Calculated properties

At the GW (G0W0@PBEsol) level, BaLaNO (space group No. 29) shows a calculated energy gap of 1.57 eV. At the HISS level, CsRbCdNiF6 (space group No. 216) (antiferromagnetic order between adjacent (001) planes) shows a total magnetic moment per atom of 0.00 μB per atom. According to r2SCAN, orthorhombic tridymite (silica) (space group No. 20) has an effective mass of electrons of 0.55 m0. When SiO2 (amorphous) is measured, the electron mass is 0.5 m_e (film, tunnelling effective mass, thermally grown thin oxide, Fowler-Nordheim tunnelling). According to HSE06, In3N2As (space group No. 119) has an electronic density of states near the Fermi level (within about 0.2 eV) of 0.109 states/eV per atom. According to PBEsol, HfMoNb (space group No. 156) has an aggregate compressional wave velocity VP of 4.481 km s⁻¹, a transverse acoustic velocity vT in polycrystalline form of 1.919 km s⁻¹ and a ΘD (elastic) of 247.5 K. According to r2SCAN, La4AsTe3 (space group No. 65) has a V/N of 33.2 Å^3/atom. At the r2SCAN level, TiCrAs2 (space group Pmc21) (remark: doubtful) shows a V/N of 17.4 Å^3/atom. At the PET-MAD-S 1.6 (machine-learned potential) level, Y2In4O9 (space group No. 8) (biaxially strained by -1% in the (001) plane) shows a strain energy of 2.368 meV per atom and a mean biaxial stress (tension positive) of -3.017 GPa. At the PBEsol level, Cr2Ir (space group Fd-3m) shows a V/N of 12.0 Å^3/atom. At the r2SCAN level, A15 Ta3Sn (uniaxial strain ε = +2% along [111]) shows a cell parameter a of 5.306 Å, a ρ of 14.72 g cm⁻³, a mean nearest-neighbour distance of 2.732 Å, a shortest Sn–neighbor distance in the first coordination shell of 2.966 Å, a longest Sn–X distance (X = first-shell neighbor) of 2.967 Å and a mean lateral strain ε_lat of -0.821 %. Experiment gives unstrained Ta3Sn (A15, Pm-3n) a = 5.28 Å. At the r2SCAN+D3(BJ) level, Bi7SbTe12 (space group No. 6) shows a calculated lowest direct band-gap energy E_dir of 0.778 eV. At the DD-RSH-CAM level, C5H5FIN (space group No. 11) (pressurized to 4.5 GPa) shows a calculated lowest direct band-gap energy E_dir of 3.832 eV. At the WC level, MoSi (space group No. 198) shows an electronic density of states near the Fermi level (within about 0.2 eV) of 0.682 states/eV per atom. At the HSE06 level, rutile tin dioxide (space group No. 136) shows a cell parameter a of 4.755 Å, a c-axis lattice parameter of 3.188 Å, a ρ of 6.942 g cm⁻³, a mean nearest-neighbour distance of 2.059 Å, a shortest Sn–neighbor distance in the first coordination shell of 2.059 Å and a longest Sn–X distance (X = first-shell neighbor) of 2.060 Å. Experimentally, SnO2 (P42/mnm) has a = 4.73, c = 3.18 Å (cassiterite) and a density of 7 g/cm³ (cassiterite, synthetic). At the r2SCAN level, Zr5Tl (space group No. 65) ((010) in-plane biaxial strain of +2.4%, no out-of-plane cell relaxation) shows an electronic density of states near the Fermi level (within about 0.2 eV) of 1.194 states/eV per atom, a strain energy of 15.93 meV per atom and a mean biaxial stress (tension positive) of 4.356 GPa. At the r2SCAN level, VTaGe (space group No. 139) (in the HfTaGe lattice) shows a total magnetic moment per atom of 0.73 μB per atom. According to HSE06, AlN (space group Fm-3m) (+0.75% uniaxial strain along [001]) has a calculated lowest direct band-gap energy E_dir of 7.256 eV, a harmonic mean of the directional hole effective masses of 0.623 m0, a strain energy of 0.520 meV per atom and an applied uniaxial stress (σ > 0 for tension) of 2.693 GPa. Experimentally, AlN (F-43m) has a smallest direct gap of 5.93 eV (film, spectroscopic ellipsometry). At the LDA level, YScN2 (space group R-3m) (remark: doubtful: it includes the strain energy of another functional's geometry) shows an enthalpy of formation of -2.13 eV/atom. According to r2SCAN, MgRh4Al3 (space group No. 123) has a cell parameter a of 4.235 Å, a c-axis lattice parameter of 6.002 Å, a ρ of 7.974 g cm⁻³ and a mean nearest-neighbour distance of 2.584 Å. At the MACE-MPA-0 (machine-learned potential) level, CdSnZn2O4 (space group No. 10) shows a V/N of 12.6 Å^3/atom. At the SG4 level, Ti6MoCu (space group Cmmm) shows an electronic density of states near the Fermi level (within about 0.4 eV) of 1.350 states/eV per atom. According to OFR2, In3AlP4 (space group No. 166) (uniaxial ε_[0001] = +3%, ε⊥ = 0) has a calculated energy gap of 0.00 eV. Experiment gives In3AlP4 (alloy, P63mc) a band gap of 2.05 eV (nanostructure, 300 K, cathodoluminescence). At the HSE12+SOC level, C4H5BrN2O (space group P-1) (at 1 GPa) shows a calculated energy gap of 5.31 eV. According to PBEsol+DMFT, Co7Al (space group No. 225) (biaxially strained by +0.8% in the (001) plane) has a long-time d-shell moment in the paramagnet (maximum over sites) of 0.751 Bohr magnetons, a largest instantaneous d-shell moment m_inst of 1.651 Bohr magnetons and a quasiparticle mass renormalization of 2.106.